Calculations on neutral Au on the In site (site 5 of 6) in AgIn6Au5Sn3 in P1 (30-atom cell) with optB88-vdW yield a D(E) averaged from about 0.4 eV below to about 0.4 eV above EF of 0.355 states/eV per atom.
With PBEsol, we obtain for the (010) surface of La6C2N in C2/m (7.3 Å film) a D(E) averaged from about 0.2 eV below to about 0.2 eV above EF of 0.824 states/eV per atom.
Calculations on a neutral O vacancy in SrRhCoO6 in P312 (27-atom cell, from the pure elements) with PBEsol (remark: doubtful) yield a formation energy E_f of 1.39 eV.
Calculations on a (100) slab of zircon-type LuVO4 in I41/amd (7.0 Å film) with r2SCAN+D3(BJ)-ATM yield an ionization energy of 7.75 eV.
With r2SCAN, we obtain for InAl7P2As6 in Pm a cell parameter a of 6.958 angstrom, a unit cell dimension b of 4.018 angstrom and a c of 13.30 angstrom.
Calculations on Ca4CuAg3Te4F4 in I-42m with PBEsol+D3 yield an electron effective mass of 0.21 m₀.
With PBEsol, we obtain for A15 V3Pd in Pm-3n an atomic volume of 13.4 Å^3/atom. Measurements on V3Pd (Pm-3n) find a volume of 14.07 Å³/atom (diffraction).
With r2SCAN+D3(BJ), we obtain for a nanosheet of ordered InSe0.75S0.25 (remark: doubtful) an EA of 4.27 eV.
With PBEsol, we obtain for a (001) slab of KFeCl4 in P21/c (9.7 Å film) a calculated E_gap of 1.15 eV.
With r2SCAN+D3(BJ), we obtain for a nanosheet of Hf3Ti2S4Se6 in Cm (1 layer) a cleavage energy Ecl of 0.36 J m⁻².
With HSE06, we obtain for the (100) surface of Hf4TiC5 in I4/m (14.4 Å film) a work function Φ of 3.86 eV.
With HISS, we obtain for La2AsSe in I41/amd a D(E) averaged from about 0.4 eV below to about 0.4 eV above EF of 0.316 states/eV per atom.